Compound	Space group	Case	Theory	Remark	Largest single-site spin moment (m_max) [μ_B]	measured
titanium vanadium oxide (TiVO₄)	Imm2	(010) surface, 9.4 Å film	r2SCAN meta-GGA	-	0.984	-
copper chromium oxide (Cu₆CrO₈)	Fm3̄m	-	HSE06 hybrid DFT	doubtful	2.339	-
manganese aluminum silicide (MnAlSi)	I4mm	(110) surface, 6.4 Å film	DFT (PBEsol)	-	1.841	-
CuGaCr4S8	F-43m	-	r²SCAN+rVV10	not the ground state	2.884	ordered moment = 2.47 μB (for Cr, 2 K, powder neutron diffraction)